DFT results

## Li5AgCu (Imm2)
GGA-PBEsol results
calculated band gap: 0.0 eV

## InGaAsP (P1)
HSE results
calculated band gap: 1.4 eV

## (001)-oriented Ni4Au2Si7 surface (C2/m), film thickness 22.4 Å
GGA-PBEsol results
calculated band gap: 0.0 eV

## (001)-oriented TbZn3 surface (Pnma), film thickness 4.9 Å
HSE results
calculated band gap: 0.0 eV

## Hf2NbGa, slab model of the (110) surface, about 7 Å thick, with indium in place of the outermost gallium
HSE results
calculated band gap: 0.0 eV

## Sc2S2BrI (Pmm2), 2D form, 2L
r2SCAN+rVV10 results
calculated band gap: 2.1 eV

## potassium tantalate (Amm2)
GLLB-SC results
calculated band gap: 4.4 eV
measured: KTaO3 (perovskite, Pm-3m): band gap = 3.5 eV (approximate)

## Rb2WClI4Br (I4mm)
HSE results
remark: doubtful
calculated band gap: 0.6 eV

## (001)-oriented scheelite-type scandium vanadate surface, film thickness 10.6 Å
HSE results
calculated band gap: 4.1 eV
measured: bulk ScVO4 (I41/amd): optical gap = 3.49 eV (77 K, lowest band of the luminescence excitation spectrum)

## (11-20)-oriented silver gallium telluride surface (R3m), film thickness 4.4 Å
HSE results
calculated band gap: 2.6 eV
measured: bulk AgGaTe2 (chalcopyrite, I-42d): band gap = 1.32 eV (direct)

## La3IrNi2Zn3, slab model of the (10-10) surface, thickness ≈ 12 Å, indices referred to the ordered cell
v2-sregTM results
calculated band gap: 0.0 eV

## Ti6GaN (R-3)
r²SCAN results
calculated band gap: 0.0 eV